[DFT-PBEsol] BN in #160: mean atomic volume = 5.9 Å^3/atom; vs expt.: BN (F-43m): volume = 5.91 Å³/atom (diffraction)
[DFT (LDA)] Rh2Ge in #189, keeping the Pd2Ge lattice: density of states N(E) averaged over approximately E_F ± 0.2 eV = 1.181 states/eV per atom